Calculated properties

| compound | symmetry | system | measured | theory | remark | result |
|---|---|---|---|---|---|---|
| NaCl-type CaSe | - | -2% biaxial strain in the (001) plane | - | TASK | - | orientationally averaged effective hole mass (harmonic average) 0.460 m_0 |
| InAlO3 | #160 | - | - | DFT (PBEsol) | doubtful | orientationally averaged effective hole mass (harmonic average) 1.460 m_0 |
| tetragonal CsAuI3 perovskite | - | - | - | DFT (PBEsol) | - | orientationally averaged effective hole mass (harmonic average) 0.149 m_0; Hill-averaged shear modulus G_H 6.00 GPa; E_Hill 15.88 GPa; single-crystal elastic constant C11 28.45 GPa; single-crystal elastic constant C12 18.51 GPa |
| AlBP2 | #160 | - | - | DFT (PBE) | - | orientationally averaged effective hole mass (harmonic average) 0.348 m_0 |
| moissanite-6H (SiC) | - | -1.5% uniaxial strain along [0001] | SiC (6H, P63mc): hole mass 1 m_e (p-type, Hall measurements) | GFN1-xTB (tight binding) | - | orientationally averaged effective hole mass (harmonic average) 0.898 m_0; strain energy 3.418 meV per atom; uniaxial stress (tension positive) -6.496 GPa |
| Tl2NaRhF6 | Fm-3m | - | - | SCAN | doubtful | orientationally averaged effective hole mass (harmonic average) 8.318 m_0 |
| rock-salt NaBr | #225 | at 6 GPa | NaBr (Fm-3m) at ambient pressure: Young's modulus 29 GPa; NaBr (rock salt, Fm-3m) at ambient pressure: shear modulus 11.91 GPa (298 K, Hill average of single-crystal elastic constants, ultrasonic pulse); NaBr (rock-salt, Fm-3m) at ambient pressure: C11 38.7 GPa (single crystal, 293 K), C12 9.7 GPa (single crystal, 293 K) | DFT (PBE) | - | orientationally averaged effective hole mass (harmonic average) 0.853 m_0; Hill-averaged shear modulus G_H 18.21 GPa; E_Hill 48.09 GPa; single-crystal elastic constant C11 96.41 GPa; single-crystal elastic constant C12 18.84 GPa |
| ordered Cd0.5Mg0.5S0.5Se0.5 | #156 | - | - | DFT (PBEsol) | - | orientationally averaged effective hole mass (harmonic average) 0.482 m_0 |
| ordered AgAl0.5In0.5Te2 | #82 | - | - | optB88-vdW | - | orientationally averaged effective hole mass (harmonic average) 0.166 m_0; enthalpy of mixing ΔH_mix from the I-42d end members AgInTe2 and AgAlTe2 0.090 meV per atom |
| AlN | - | -0.75% biaxial strain in the (0001) plane | - | AM05 | - | orientationally averaged effective hole mass (harmonic average) 0.645 m_0; strain energy 1.661 meV per atom; average in-plane normal stress (+ tensile, − compressive) -3.456 GPa |
| BN | F-43m | +1% biaxial strain in the (111) plane | unstrained BN (cubic, F-43m): shear modulus 409 GPa, Young's modulus 847 GPa | DFT (PBEsol) | - | orientationally averaged effective hole mass (harmonic average) 0.520 m_0; Hill-averaged shear modulus G_H 377.3 GPa; E_Hill 839.0 GPa; strain energy 3.750 meV per atom; average in-plane normal stress (+ tensile, − compressive) 10.16 GPa |
| NaCl-type SrS | - | +3.6% biaxial strain in the (001) plane | - | DFT (PBE) | - | orientationally averaged effective hole mass (harmonic average) 0.543 m_0 |
| anatase TiO2 | #141 | - | hole mass 0.8 m_e (anatase, 298 K) | revPBE | - | orientationally averaged effective hole mass (harmonic average) 1.479 m_0 |
| CaO | - | at 16 GPa | - | r2SCAN meta-GGA | - | orientationally averaged effective hole mass (harmonic average) 0.833 m_0 |
| CdZn2S3 | #119 | - | - | GLLB-SC | - | orientationally averaged effective hole mass (harmonic average) 0.411 m_0 |
| CdPbS2 | #115 | - | - | r2SCAN meta-GGA | - | orientationally averaged effective hole mass (harmonic average) 0.809 m_0 |
| tetragonal CsAuCl3 perovskite | #139 | - | - | revPBE+D3(BJ) | - | orientationally averaged effective hole mass (harmonic average) 0.242 m_0 |
| rock-salt BaS | - | - | - | GLLB-SC | - | orientationally averaged effective hole mass (harmonic average) 0.660 m_0 |
| CdTe | - | - | hole mass 0.72 m_e | MS2 | - | orientationally averaged effective hole mass (harmonic average) 0.190 m_0 |
| CaMg2Bi2 | #164 | - | hole mass 0.46 m_e (single crystal, density-of-states mass from room-temperature Seebeck and Hall data) | WC | - | orientationally averaged effective hole mass (harmonic average) 0.095 m_0 |
| ScYAl2N4 | #160 | - | - | DFT (PBEsol) | doubtful: the gap is so narrow that the bands may be inverted | orientationally averaged effective hole mass (harmonic average) 0.411 m_0 |
| Li3Sb | #225 | - | - | DFT (PBEsol) | - | orientationally averaged effective hole mass (harmonic average) 0.276 m_0; Hill-averaged shear modulus G_H 27.69 GPa; E_Hill 65.27 GPa; single-crystal elastic constant C11 48.58 GPa; single-crystal elastic constant C12 26.50 GPa |
| β-NaN3 | - | - | - | DFT (PBEsol) | - | orientationally averaged effective hole mass (harmonic average) 2.232 m_0; single-crystal elastic constant C11 34.92 GPa; single-crystal elastic constant C12 12.72 GPa; single-crystal elastic constant C13 20.43 GPa; single-crystal elastic constant C33 95.09 GPa |
| NaLi2Bi | #225 | on the lattice of NaLi2Sb | - | r2SCAN meta-GGA | - | orientationally averaged effective hole mass (harmonic average) 0.188 m_0 |
| NaNCO | #160 | - | - | vdW-DF-C09 | - | orientationally averaged effective hole mass (harmonic average) 2.268 m_0 |
| ZnTe | - | -0.5% biaxial strain in the (110) plane | unstrained ZnTe (F-43m): shear modulus 23.5 GPa, Young's modulus 61.1 GPa, Poisson's ratio 0.31; unstrained ZnTe (zincblende, F-43m): hole mass 0.65 m_e | DFT (PBEsol) | - | orientationally averaged effective hole mass (harmonic average) 0.186 m_0; Hill-averaged shear modulus G_H 24.21 GPa; E_Hill 63.13 GPa; strain energy 0.762 meV per atom; Poisson's ratio (Voigt–Reuss–Hill average) 0.304 |
| ordered In0.75Ga0.25N | #166 | - | - | r2SCAN meta-GGA | doubtful | orientationally averaged effective hole mass (harmonic average) 0.612 m_0 |
| Sc2InYN4 | #166 | - | - | DFT (PBEsol) | - | orientationally averaged effective hole mass (harmonic average) 0.403 m_0 |
| CdGeP2 | #122 | on the lattice of ZnGeP2 | - | DFT (PBE) | - | orientationally averaged effective hole mass (harmonic average) 0.213 m_0 |
| cubic BAs | - | -0.8% biaxial strain in the (111) plane | - | GFN1-xTB (tight binding) | - | orientationally averaged effective hole mass (harmonic average) 0.204 m_0; strain energy 2.135 meV per atom; average in-plane normal stress (+ tensile, − compressive) -3.328 GPa |
| zinc-blende ZnS | #216 | at 3 GPa | ZnS (zincblende, F-43m) at ambient pressure: hole mass 0.59 m_e (300 K) | GLLB-SC | - | orientationally averaged effective hole mass (harmonic average) 0.404 m_0 |
| perovskite KMgF3 | - | at 6 GPa | - | DFT (PBEsol) | doubtful | orientationally averaged effective hole mass (harmonic average) 2.289 m_0 |